SOGGA gives W2GaCuO8 in C2/c a computed largest energy gap near the Fermi level of 0.816 eV and a computed energy gap between occupied and unoccupied states of 0.816 eV. r2SCAN gives niobium at the tantalum position in SnTa2O6 in C2/c (1/8 substitution) (remark: doubtful: the cell isn't fully relaxed) a computed largest energy gap near the Fermi level of 2.252 eV and a computed energy gap between occupied and unoccupied states of 2.252 eV. HSE06 gives bismuth at the tellurium position in Ga2CdSe2Te2 in C2 (1/10 substitution) a computed largest energy gap near the Fermi level of 0.838 eV, a computed energy gap between occupied and unoccupied states of 0.838 eV, a total magnetic moment per cell of 1 μB and a highest spin moment of any atom of 0.298 μB. HSE06 predicts that neutral antisite yttrium on the scandium sublattice (site 2 of 2) in Sc7YN8 in Fm-3m (cell size N_atoms = 32) has a computed largest energy gap near the Fermi level of 0.860 eV and a computed energy gap between occupied and unoccupied states of 0.860 eV. HSE06 predicts that neutral antisite arsenic on the gallium sublattice (site 6 of 6) in Ga6InAs6Sb in Cm (cell size N_atoms = 42) has a computed largest energy gap near the Fermi level of 0.373 eV and a computed energy gap between occupied and unoccupied states of 0.373 eV. DD-RSH-CAM predicts that a neutral bromine vacancy (3-fold site) in ThCs2Br5I in I4mm (cell size N_atoms = 36) has a computed largest energy gap near the Fermi level of 3.754 eV, a computed energy gap between occupied and unoccupied states of 2.605 eV, a total magnetic moment per cell of 1 μB and a highest spin moment of any atom of 0.278 μB. r²SCAN+rVV10 predicts that Si substituting for As (site 2 of 2) in Cs2As3 in Fmmm (1 in 18) (remark: doubtful) has a computed largest energy gap near the Fermi level of 0.257 eV. r2SCAN gives yttrium at the calcium position in calcium tungsten oxide in I41/a (dopant: Y, 25%) a computed largest energy gap near the Fermi level of 3.993 eV and a computed energy gap between occupied and unoccupied states of 0.000 eV. LDA gives Cd5MgS2Te4 in Cm a computed largest energy gap near the Fermi level of 0.251 eV and a computed energy gap between occupied and unoccupied states of 0.251 eV. HSE06 gives W2ZnLa2Ba2O12 in R-3 a computed largest energy gap near the Fermi level of 4.747 eV and a computed energy gap between occupied and unoccupied states of 4.747 eV. In the lab, it shows a band gap of 3.75 eV (powder, diffuse reflectance). HSE06 gives tellurium at the cadmium position in chalcopyrite cadmium germanium diphosphide (1/10 substitution) a computed largest energy gap near the Fermi level of 1.380 eV and a computed energy gap between occupied and unoccupied states of 1.380 eV. In experiments on undoped CdGeP2 (I-42d), the band gap is 1.8 eV. evGW@r²SCAN gives fluorine at the oxygen position (site 2 of 4) in JBW zeolite silicon dioxide (1/24 substitution) (remark: doubtful: the cell's symmetry or starting geometry may have kept it from a lower structure) a computed largest energy gap near the Fermi level of 5.496 eV and a computed energy gap between occupied and unoccupied states of 5.496 eV. Experimentally, undoped SiO2 (phase not stated) has a band gap of 8.8 eV (approximate value).